Crystal, Space group, System, Theory, Result, measured
Mg₂SiO₄, "P3̄m1, #164", (0001)-plane biaxial strain: +0.5%, HSE06, computed minimum direct band gap 6.632 eV, unstrained Mg2SiO4 (Pnma): optical gap = 8.4 eV (optical absorption and reflectivity)
ordered Sc₀.₅Ga₀.₅N, "P1, #1", -, PET-OMAD-S (machine-learned potential), ΔHf -1.12 eV per atom, -
Cs₄OI₂, "I4/mmm, #139", -, PBEsol, C44 1.74 GPa; VRH Poisson's ratio 0.331; aggregate compressional wave velocity VP 2.007 km/s; shear sound speed (polycrystalline) 1.009 km/s; Debye temperature from elastic constants 94.36 K, -
Rb3PSe4, I-43m, -, PET-OMAD-S (machine-learned potential), C11 30.01 GPa; C12 5.48 GPa; C44 -4.38 GPa, -